Simulation summary

| Compound | Symmetry | System | Method | Calculated VBM–CBM gap [eV] | observed |
|---|---|---|---|---|---|
| monoclinic C3 Ge2 Si5 | Cm | - | r²SCAN | 0.00 | - |
| monoclinic Mg2 N6 Si3 Zn1(010) surface | Cm | thickness t = 4.6 Å | HSE06@PBE | 2.35 | - |
| rhombohedral Cd1 Cl2 | R-3m | sheet, 3L | HSE06@PBE | 4.98 | bulk Cd1 Cl2 (R-3m): band gap 6.4 eV (single crystal, near-normal-incidence reflectance) |
| tetragonal Hf2 O8 Si1 Ti1 | I-4m2 | - | HSE03 | 5.11 | - |
| t-HfO₂(100) surface | - | thickness t = 7.1 Å | HSE06@PBE | 5.48 | bulk HfO2 (phase not stated): band gap 5.68 eV |
| hexagonal Ca1 Ga2 P2 | P6₃/mmc | - | GLLB-SC | 0.64 | - |
| zincblende HgSe(110) surface | - | thickness t = 8.8 Å | HSE | 1.28 | bulk HgSe (F-43m): band gap 0.0 eV (zero-gap material) |
| Li2 Te1 | - | (111) film, around 11 angstroms thick, outermost lithium swapped out for copper | GGA-PBEsol | 0.85 | - |